DFT results

Cu2CdSnO4 in P-3m1, #164
functional: PBEsol
volume per atom: 14.5 Å³/atom

YLuTa2O8 in C2
functional: r2SCAN
remark: doubtful
electron band mass: 1.42 m₀

PbCl2 in P3m1, #156
functional: r²SCAN+rVV10
volumetric mass density: 5.081 g/cm3
average nearest-neighbor distance ⟨d_NN⟩: 2.910 Å
a: 4.385 Å
unit-cell parameter c: 16.37 Å
mean distance between the chlorine site and the 3 closest atoms: 2.912 Å
experiment: PbCl2 (cotunnite, Pnma): density = 5.85 g/cm³

B2NAs in P-6m2
functional: r2SCAN
remark: doubtful: it includes the strain energy of another functional's geometry
heat of formation: 0.63 eV per atom

AuCu5Sn6 in P-3m1, +1.5% uniaxial strain along [0001], other dimensions held
functional: optB86b-vdW
mean density of states in a window of roughly ±0.4 eV centred on E_F: 0.335 states/eV per atom

Fe3Co2O5 in R-3m
functional: PBEsol
remark: doubtful
degree of spin polarisation around E_F: -87.86 %

Sr2Co2VF12 in P-1, #2
functional: PBE+U
a: 5.458 Å
b: 7.149 Å
unit-cell parameter c: 7.199 Å

AgCuIn2Se4 in Aem2, #39
functional: HSE06
theoretical band gap: 0.00 eV
experiment: AgCuIn2Se4 (alloy, I-42d): band gap = 1.09 eV (film, 300 K, optical transmission)

ordered Os2Al0.5Ga0.5O4 in F-43m, #216, lattice fixed to that of Fe4AlGaO8
functional: PBEsol
average nearest-neighbor distance ⟨d_NN⟩: 1.869 Å
mean distance between the osmium site and the 6 closest atoms: 2.083 Å

Eu7TaSi4 in Pmn21, #31
functional: PBE+U
a: 9.811 Å
b: 8.931 Å
unit-cell parameter c: 7.892 Å

Au3Ag3Sn2 in Pm, +1.5% shear strain between [001] and [010]
functional: vdW-DF-C09
remark: doubtful
mean density of states in a window of roughly ±0.2 eV centred on E_F: 0.301 states/eV per atom

Mg2SnGeO6 in R3, +0.8% uniaxial strain along [1-100]
functional: PBEsol
remark: doubtful
hole effective mass m_h* harmonically averaged over directions: 1.868 m₀

VMn in Pm-3m
functional: SevenNet-l3i5 (machine-learned potential)
volume per atom: 11.9 Å³/atom
experiment: volume = 12.19 Å³/atom (diffraction)

SnSi4C5 in I-4
functional: GFN1-xTB (tight binding)
bulk modulus B_0: 193 GPa

Ru3Rh in Pm-3m, #221, +3% biaxial strain in (110), no Poisson relaxation
functional: PBEsol
theoretical band gap: 0.00 eV

TaNbO5 in Pmc21, #26, (010) in-plane biaxial strain of +2.4%
functional: PET-MAD-S 1.6 (machine-learned potential)
volume per atom: 18.4 Å³/atom